| crystal | symmetry | case | functional | remark | result | measured |
|---|---|---|---|---|---|---|
| Li₄LaNi₂N₃ | R-3m | - | DFT-r2SCAN | - | largest local moment 0.69 Bohr magnetons; μ_0M 0.00 T; energy advantage of parallel spin alignment over the best alternative arrangement -11 meV per magnetic atom | - |
| BaHgS2 | Pmc21 | - | r2SCAN+rVV10 | - | volume per atom 28.2 Å³ per atom | volume 27.86 Å³/atom (296 K, diffraction) |
| Mn₂FeCl₇ | P-1 | - | r2SCAN+rVV10 | - | exchange splitting of the conduction band minimum 0.00 eV | - |
| orthorhombic MnNiSi | - | - | DFT-r2SCAN | - | largest local moment 3.15 Bohr magnetons; μ_0M 0.99 T; magnitude of the spin polarisation P at the Fermi energy 10 %; energy advantage of parallel spin alignment over the best alternative arrangement 54.9 meV per magnetic atom | saturation moment per atom 0.837 μB (orthorhombic Co2P type, powder, Faraday method) |
| Fe₂RhB | Cmcm | - | DFT-r2SCAN | the magnetic order is undecided | largest local moment 3.05 Bohr magnetons; μ_0M 0.00 T; magnitude of the spin polarisation P at the Fermi energy 0.0 %; energy advantage of parallel spin alignment over the best alternative arrangement -1 meV per magnetic atom | - |
| Mg2NiRu3Sn2 | Pn-3m | - | DFT-r2SCAN | - | volume per atom 15.2 Å³ per atom | - |
| AlF₃ | R32 | - | DFT-r2SCAN | - | magnetic moment per atom 0.00 μB/atom | - |
| NaBa₂Lu₅O₁₀ | P2₁/c | - | DFT-HSE06 | - | magnetic moment per atom 0.00 μB/atom | - |
| LaRhTe | P63mc | - | r2SCANh | - | calculated electronic band gap 0.00 eV | - |
| Pb(BF₄)₂ | P-3m1 | - | r2SCAN+rVV10 | - | heat of formation -2.99 eV per atom | - |
| V₂MoO₆ | P4₂/mnm | double counting: following, kelvin: 600 | PBEsol+DMFT at 600 K, paramagnetic | - | DMFT spectral gap in the paramagnetic state 0.4 eV; largest screened local moment along one axis from paramagnetic DMFT 1.8 Bohr magnetons; largest unscreened (instantaneous) local moment along one axis within DMFT 2.14 Bohr magnetons | - |
| VO₂F | Cc | - | DFT-r2SCAN | - | volume per atom 12.1 Å³ per atom | - |
| Te₆BrCl₂ | Cm | - | DD-r2SCANH with spin-orbit coupling | - | calculated electronic band gap 1.01 eV | - |
| Ac2S3 | P-3m1 | - | r2SCAN+rVV10 | - | heat of formation -2.50 eV per atom | - |
| Ta₂TcRh | Fm-3m | - | DFT-r2SCAN | - | G-modulus 63 GPa; elastic modulus (E) 176 GPa | - |
| CaB₂C₆ | Fmm2 | - | DFT-r2SCAN | - | magnetic moment per atom 0.00 μB/atom | - |